Simulation summary

BrFPb [#129] was studied in optB86b-vdW, where its formation energy per atom equals -1.74 eV atom⁻¹.

Fe$_2$MgO$_4$ [#74] was studied in revPBE, where its local spin moment on Fe equals 3.55 μ_B. Experimentally, Fe2MgO4 (spinel, Fd-3m) has an ordered moment of 3.89 μB (for Fe, Fe3+ on tetrahedral A site, 14 mol% Mg on A sites, neutron diffraction).

Within r2SCAN+U, szomolnokite (FeSO$_4$·H$_2$O) [#15] is found to have a single-crystal elastic constant C33 of 68.6 GPa, a single-crystal elastic constant C44 of 24.3 GPa and a single-crystal elastic constant C66 of 27.9 GPa.

spinel LiO$_4$Ti$_2$ was studied in RPBE, where its volume equals 11.1 Å³ per atom. Experiment gives it a volume of 10.55 Å³/atom (diffraction).